How well do first-principles methods describe Rh2MoO6 (P42/mnm)?

Volume
- calculated, r2SCANh: 10.61 Å³/atom
- calculated, DFT-PBE: 10.95 Å³/atom
- calculated, hybrid DFT (HSE06): 10.57 Å³/atom
- calculated, DFT-PBEsol: 10.57 Å³/atom
- calculated, DFT (r2SCAN): 10.71 Å³/atom
- calculated, PET-OMat-S (machine-learned potential): 10.98 Å³/atom
- calculated, r2SCAN+U: 10.71 Å³/atom
- calculated, r2SCAN+rVV10: 10.63 Å³/atom
- experiment: 10.68 Å³/atom (diffraction)

Lattice constant a
- calculated, DFT (r2SCAN): 4.609 Å
- experiment: 4.606 Å (diffraction)

Lattice constant c
- calculated, DFT (r2SCAN): 9.075 Å
- experiment: 9.063 Å (diffraction)